Simulation summary

1. NNbZr [P4/nmm], (100) face, film 6.6 angstroms in thickness: HSE calculated band gap 0.0 eV
2. V5B2C [I4/mcm], Ti substituting for V (8-fold site), 5% Ti: HSE density of states N(E) averaged over approximately EF ± 0.4 eV 0.341 states/eV per atom
3. Ba3SiO5 [I4/mcm], Au substituting for Si, 1 in 4: HSE calculated energy gap between occupied and unoccupied states 0.575 eV, net spin magnetisation per cell 1 Bohr magnetons, largest atomic spin magnetic moment 0.191 Bohr magnetons
4. CaScPt2Ga2 [P-3m1], neutral Pt-on-Ga antisite, 36-atom cell, from the pure elements: GGA-PBEsol (remark: doubtful) defect formation enthalpy ΔHf 0.5 eV
5. GeTi₃ [Pm-3n], neutral Ti on the Ge site (Ti(Ge)), calculated in a cell of 32 atoms: r²SCAN density of states N(E) averaged over approximately EF ± 0.4 eV 1.264 states/eV per atom
6. MoSSe [Pnnm], freestanding sheet, 3 layers thick: DFT-LDA calculated band gap 1.1 eV; vs measured: MoSSe (P3m1): band gap 1.96 eV (film, 1 layer, 13 K, scanning tunnelling spectroscopy)
7. Ba₂BiCu₃O₆ [P4/mmm], neutral Cu vacancy defect (Vac(Cu)) (10-fold site), calculated in a cell of 48 atoms: r²SCAN mean radial shift ⟨Δr⟩ of the defect's first neighbours (negative if inward) 0.350 Å, largest displacement magnitude among host-lattice atoms 0.350 Å
8. Ca6PdSb2 [P-62m], Sn substituting for Sb, 25% Sn: r²SCAN density of states N(E) averaged over approximately EF ± 0.4 eV 0.609 states/eV per atom
9. ordered In₀.₂₅Ga₀.₇₅Se [Cm], freestanding sheet, 1L nanosheet: rVV10 cleavage energy Ecl 0.3 J m⁻²
10. AlBaGaTe₄ [P4/nbm]: DFT-LDA harmonic mean of the directional hole effective masses 0.602 m_e
11. AlBaPdSr [R3m]: GGA-PBEsol density of states N(E) averaged over approximately EF ± 0.4 eV 0.902 states/eV per atom
12. B1 AsIn, Sn substituting for In (Sn(In)), on 1 of 16 sublattice sites: HSE (remark: doubtful) substitution energy 0.0 eV
13. AuPt₂Zn₆ [C2/m], (100) face, film 8.1 angstroms in thickness: HSE12s (remark: doubtful: it includes the strain energy of another functional's geometry) specific surface energy 1.4 J m⁻²
14. NaCdAs [Pnma], (001) surface, 8.0 Å film: HSE (remark: doubtful: it includes the strain energy of another functional's geometry) specific surface energy 0.5 J m⁻²
15. Ca₂O₄Sn [Pbam], Te substituting for Ca (Te(Ca)), on 1 of 8 sublattice sites: HSE substitution energy 6.7 eV
16. Y3RhZn2 [P4/mmm], neutral Zn-on-Y antisite (14-fold site), 24-atom cell, from the pure elements: r²SCAN defect formation enthalpy ΔHf 1.2 eV
17. Cl₄CsK₂Rb [P2/m], neutral Cs vacancy defect (Vac(Cs)), calculated in a cell of 32 atoms: r²SCAN mean radial shift ⟨Δr⟩ of the defect's first neighbours (negative if inward) 0.122 Å, largest displacement magnitude among host-lattice atoms 0.161 Å
18. Ca₂MnO₄ [Pbam], (010) face, film 13.9 angstroms in thickness: TASK net spin moment 0.4 Bohr magnetons per atom
19. CN₅Nb₄Ta₂ [Pmm2], W substituting for Ta (W(Ta)) (next to 6 N), on 1 of 8 sublattice sites: r²SCAN density of states N(E) averaged over approximately EF ± 0.4 eV 0.252 states/eV per atom
20. AgTe₂Zn [I-42d], (110) face, film 4.4 angstroms in thickness: r²SCAN specific surface energy 0.3 J m⁻²
21. Pt₂Si [P31m], Fe substituting for Si (Fe(Si)) (9-fold site), on 1 of 9 sublattice sites: r²SCAN substitution energy 1.9 eV
22. CrIr₅ [Cmmm], (010) face, film 17.0 angstroms in thickness: HSE density of states N(E) averaged over approximately EF ± 0.2 eV 0.609 states/eV per atom, spin polarization P close to the Fermi level 25.83 %, largest atomic spin magnetic moment 2.825 Bohr magnetons
23. BeCd₄S₄Se [P1]: mTASK harmonic mean of the directional hole effective masses 0.473 m_e
24. La2NiGaO6 [C2/m], neutral Ga vacancy, 40-atom cell: GGA-PBEsol mean radial shift ⟨Δr⟩ of the defect's first neighbours (negative if inward) 0.097 Å, largest displacement magnitude among host-lattice atoms 0.268 Å